Computed values

Calculations on TiO2 (titanium oxide) (P3_221) with DFT-PBEsol yield a volume of 20 Å³ per atom. Experimentally, TiO2 (P42/mnm) has a volume of 10.41 Å³/atom (diffraction).
Calculations on BaCaHf2O6 (barium calcium hafnium oxide) (Pmm2) with DFT-r2SCAN yield a volume of 14 Å³ per atom.
Calculations on Mn4Zn3Pd intermetallic (Im-3m) with MACE-MPA-0 (machine-learned potential) yield a volume of 14 Å³ per atom.
Calculations on ordered Si0.5Ge0.25Sn0.25 (P3m1) (biaxially strained by +2% in the (0001) plane) with GFN1-xTB (tight binding) yield a volume of 26 Å³ per atom.